Calculated properties

r2SCAN+D3(BJ) predicts that MgZn2S3 in P3m1 has a hole effective mass (harmonic mean over directions) of 0.490 m0.
Measurements on Pd (Fm-3m) find a volume of 14.71 Å³/atom (diffraction). DFT (r2SCAN) gives Pd in Fm-3m an atomic volume of 14.9 Å³ per atom.